Calculations on rhombohedral SnTi2N (No. 166) (at the lattice parameters of Ti2GeN) with PET-OMAD-S (machine-learned potential) (remark: without LO-TO splitting) yield a highest zone-center phonon frequency of 654 cm⁻¹. Calculations on orthorhombic CuIrWMo (No. 22) with DFT (PBEsol) yield a volume of 14.1 Å³ per atom. As measured, unstrained AlLaO3 (R-3c) has a volume of 10.85 Å³/atom (diffraction). With PET-MAD-S 1.6 (machine-learned potential), we obtain for rhombohedral AlLaO3 (uniaxial strain ε = -1% along [11-20]) a volume of 10.7 Å³ per atom. Calculations on monoclinic TiLa2PbO6 (No. 14) with hybrid DFT (HSE06) yield a density of 7.149 g/cm³, a mean distance to the nearest neighbour of 2.097 Å, a lattice constant a of 5.689 Å, a lattice constant b of 6.133 Å, a lattice constant c of 10.08 Å and a β of the conventional cell of 123.8 °. With DFT (r2SCAN), we obtain for tetragonal Bi4AlIn3 (No. 115) (at the lattice parameters of In3AlSb4) a mean distance to the nearest neighbour of 2.780 Å and a mean distance from the Bi site to its 4 nearest neighbours of 2.797 Å. With optB88-vdW, we obtain for rhombohedral SnCdNa2Cl6 (No. 146) (remark: doubtful: it includes the strain energy of another functional's geometry) a formation energy of -1.57 eV per atom. Calculations on PdSn2 (Fm-3m) with vdW-DF2 yield a density of states within about 0.2 eV of the Fermi level of 0.503 states/eV per atom, a mean Fermi velocity of 9.151 10⁵ m/s, a shear modulus (Hill average) of 11.20 GPa, a Young's modulus (Hill average) of 31.39 GPa, an elastic constant C11 of 74.38 GPa and an elastic constant C12 of 42.23 GPa. Calculations on Sn4PbTe5 (I4) with DFT (r2SCAN) (remark: doubtful: the gap is so narrow that the bands may be inverted) yield a mean electron effective mass of 0.13 electron masses. With PBEsol+D3, we obtain for tetragonal PbCsCl3 (No. 140) a computed smallest direct gap of 2.161 eV. Calculations on monoclinic TiZrN2O (No. 12) with DFT-LDA (remark: doubtful: it includes the strain energy of another functional's geometry) yield an energy of mixing from Ti2N2O and Zr2N2O in the C2/m structure of -51.39 meV/atom. Experiment gives CuPd (Pm-3m) a volume of 13.34 Å³/atom (diffraction). With DFT (r2SCAN), we obtain for L10 CuPd a volume of 13.2 Å³ per atom. Calculations on tetragonal Ga3Sc2La (No. 123) ((001) in-plane biaxial strain of +1.6%, no out-of-plane cell relaxation) with PET-OMAD-S (machine-learned potential) yield an energy relative to the unstrained cell of 4.464 meV/atom and a mean in-plane stress, positive in tension of 2.135 GPa. Calculations on Cd6SeTe5 (P-4m2) with DFT (r2SCAN) yield a formation energy of -0.59 eV per atom. Calculations on cubic BiRh4Mn4Sb3 (No. 215) with DFT (PBEsol) yield a lowest optical phonon at the zone centre (negative if imaginary) of 81.75 cm⁻¹. Calculations on Ge2AsP (I41md) with SevenNet-0 (machine-learned potential) yield a formation energy of 0.02 eV per atom. Calculations on triclinic C2INO (No. 2) (at the lattice parameters of C2BrNO) with r2SCAN+D3(BJ) yield a lowest optical phonon at the zone centre (negative if imaginary) of 37.73 cm⁻¹. Calculations on trigonal PbFe2Ba3S9 (No. 164) with DFT (PBEsol) yield a net magnetic moment of 0.41 μB per atom. Calculations on monoclinic GaInB3N5 (No. 8) with DFT (PBEsol) yield a hole mass (harmonic mean over directions) of 0.869 m_e. With hybrid DFT (HSE06), we obtain for D022 Pd3Ta (No. 139) (uniaxial strain ε = +2.4% along [100]) (remark: without LO-TO splitting) a highest zone-center phonon frequency of 215 cm⁻¹. Calculations on cubic Sn2Ag (No. 225) with DFT (PBEsol) yield a formation energy of 0.00 eV per atom. With hybrid DFT (HSE06), we obtain for rhombohedral SnMgCl6 (No. 148) a computed band gap of 3.68 eV. Calculations on tetragonal Ni2RhTi (No. 139) with SCAN+rVV10 yield a volume of 12.2 Å³ per atom. With vdW-DF-cx, we obtain for orthorhombic Ni2ZrTi (No. 38) a formation energy of -0.41 eV per atom. With SevenNet-0 (machine-learned potential), we obtain for rhombohedral Li3RuLa2 (No. 166) (remark: without LO-TO splitting) a highest zone-center phonon frequency of 465 cm⁻¹. Calculations on tetragonal Zr2As (No. 129) with DFT-LDA yield a density of states within about 0.2 eV of the Fermi level of 0.574 states/eV per atom. Calculations on trigonal Sn2TiHfC4 (No. 156) with hybrid DFT (HSE06) yield a formation energy of 0.27 eV per atom. In the lab, unstrained Bi2Se3 (tetradymite type, R-3m) shows a band gap of 0.28 eV. With MVS, we obtain for alpha-Bi2Se3 (uniaxial strain ε = -1.5% along [0001]) a computed smallest direct gap of 0.929 eV. With hybrid DFT (HSE06), we obtain for orthorhombic TaInO4 (No. 65) (+1.5% equibiaxial strain in (001)) a longest distance from In to its first shell of neighbours of 2.277 Å and a strain normal to the (001) plane of -0.830 %. Calculations on tetragonal AuPdTi (No. 107) with hybrid DFT (HSE06) yield a density of states within about 0.2 eV of the Fermi level of 0.336 states/eV per atom, a mean Fermi velocity of 5.259 10⁵ m/s, a shear modulus (Hill average) of 60.55 GPa, a Young's modulus (Hill average) of 163.3 GPa, an elastic constant C11 of 216.2 GPa and an elastic constant C12 of 181.8 GPa. Calculations on Pb3Ge5 (R3m) with vdW-DF-C09 yield a volume of 28.6 Å³ per atom. With AM05, we obtain for cubic Pt3HfB (No. 221) (at the lattice parameters of HfRh3B) a lowest optical phonon at the zone centre (negative if imaginary) of -124.8 cm⁻¹. With SOGGA, we obtain for Mo2N (R-3m) a density of states within about 0.2 eV of the Fermi level of 0.558 states/eV per atom, a mean Fermi velocity of 4.181 10⁵ m/s, a Drude plasma energy (mean over directions) of 4.888 eV, a Drude plasma energy (in the basal plane) of 5.238 eV, a Drude plasma energy (along c) of 4.101 eV and a resistivity times mean free path, ρλ (mean over directions) of 9.555 10⁻¹⁶ Ω m².